| Crystal | Space group | Functional | Result | measured |
|---|---|---|---|---|
| CaPt(CN)2 | Cmcm, orthorhombic | DFT-PBE | mean atomic volume 17.7 Å³ per atom | - |
| CsPO3 | P212121, orthorhombic | r2SCAN+rVV10 | formation enthalpy -2.50 eV atom⁻¹ | CsPO3 (P21/c): formation enthalpy = -1241 kJ/mol (298.15 K, National Bureau of Standards evaluation) |